Simulation summary

| compound | space group | system | method | remark | result | observed |
|---|---|---|---|---|---|---|
| Hf6CN5 | P2/m | neutral O interstitial, 24-atom cell | OFR2 | - | density of states within about 0.4 eV of the Fermi level 0.198 states/eV per atom | - |
| LaZn2GaGe (lanthanum zinc gallium germanide) | Imm2 | - | r2SCAN | - | formation energy -0.53 eV/atom | - |
| Ti-Ga-Sn compound Ti4GaSn | P-6m2 | Ge on the Ga site, 1 in 6 | HSE06 | - | density of states within about 0.4 eV of the Fermi level 0.523 states/eV per atom | - |
| Hf2NbTe6 | - | neutral Te vacancy (next to 1 Hf and 2 Nb) in a sheet, 27-atom cell, from the pure elements | LDA | doubtful: it includes the strain energy of another functional's geometry | formation energy 1.73 eV | - |
| Mg2HgZn2Te5 (magnesium mercury zinc telluride) | Imm2 | - | HISS | - | computed smallest direct gap 2.103 eV; hole mass (harmonic mean over directions) 0.389 m_e | - |
| AlP | P42/mnm | (001) surface, 3.9 Å film | PBEsol+D3(BJ) | - | computed band gap 2.33 eV | bulk AlP (F-43m): band gap 2.45 eV (300 K, indirect absorption edge) |
| Ti-Fe-Pt compound Ti2FePt | P4/mmm | (110) surface plane, 8.1 Å film | r2SCAN | - | mean distance to the nearest neighbour 2.515 Å; distance between the film's outermost nuclei 6.404 Å; shortest distance between two atoms 2.363 Å | - |
| hexagonal GaTe | P63/mmc | Fe on the Te site, 1 in 16 | LDA | doubtful: the moment doesn't fit the electron count, so bands are partly filled on this k-mesh | net spin moment of the cell 2.494 μB; largest spin moment on one atom 2.829 μB | - |